Simulation summary

Task: estimate the PET-OMat-S (machine-learned potential) result for zinc-blende HgTe.
Answer: volume 37 Å³/atom
In experiments on it, the volume is 33.70 Å³/atom (diffraction).

Task: estimate the LDA result for a neutral As-on-Ga antisite in CuPt-ordered GaAlAs2 [R3m] (28-atom cell).
Answer: computed widest gap near the Fermi level 0.603 eV and computed gap between filled and empty levels 0.603 eV

Q: What does r2SCAN give for GePd₆Si₂ [No. 157]?
A: The lattice constant a is 6.546 Å and the lattice constant c is 3.519 Å.

Q: What does PBE give for AlCrMo₄N₆ [No. 146]?
A: The volume is 10 Å³/atom.

Task: estimate the PBE result for CoPd (101̄0) [No. 166] (5.4-Å-thick slab).
Answer: mean distance to the nearest neighbour 2.484 Å, distance between the film's outermost nuclei 4.718 Å and shortest distance between two atoms 2.393 Å

Task: estimate the PBE+D3 result for a 2D slab of As₂Te₃ [No. 12] (3 monolayers).
Answer: computed band gap 0.5 eV
When bulk As2Te3 (C2/m) is measured, the band gap is 1.0 eV (298 K).

Task: estimate the PBEsol result for CoFe₃NiPd (010) [No. 38] (3.6-Å-thick slab).
Answer: magnetic moment 1.9 μB/atom

Q: What does LDA give for a neutral vacancy on the Cl sublattice (V_Cl) in CaClF [No. 129] (+0.75% biaxial strain in the (001) plane, 24-atom supercell)?
A: The largest spin moment on one atom is 0.037 μB.

Task: estimate the PBEsol result for ordered NbAs₀.₅P₀.₅ (010) [No. 44] (3.4-Å-thick slab).
Answer: mean distance to the nearest neighbour 2.430 Å, distance between the film's outermost nuclei 4.782 Å and shortest distance between two atoms 2.393 Å

Task: estimate the LDA result for a neutral vacancy on the Si sublattice (v_Si) (next to 4 Si, 6 Ti and 2 V) in Si₈Ti₅V₃ [No. 65] (32-atom supercell).
Answer: density of states within about 0.4 eV of the Fermi level 0.771 states/eV per atom

Task: estimate the PBE result for GeO₂ [No. 182].
Answer: electron effective mass 0.45 m_e

Q: What does r2SCAN give for a S substitutional on Cl (S_Cl) in a sheet of ordered VCl₁.₅Br₁.₅ (x_S = 16.7%) (remark: doubtful: the cells may differ in a second way, such as a distortion that only some of them made, so their differences needn't come from the stated change)?
A: The change in area per atom is -4.375 %.

Task: estimate the r2SCAN result for B3 AlSb (110) (6.6-Å-thick slab).
Answer: computed band gap 0.3 eV
Measurements on bulk AlSb (F-43m) find a band gap of 1.58 eV (indirect).

Task: estimate the PBEsol result for AlO₃Y [No. 74].
Answer: hole mass (harmonic mean over directions) 0.953 m_e

Task: estimate the PBE result for NbSi₄Ti [No. 22].
Answer: density of states within about 0.2 eV of the Fermi level 0.264 states/eV per atom

Q: What does MACE-MPA-0 (machine-learned potential) give for ordered In₀.₂₅Ga₀.₇₅P₀.₇₅As₀.₁₂₅Sb₀.₁₂₅ [No. 8]?
A: The formation energy is -0.3 eV/atom.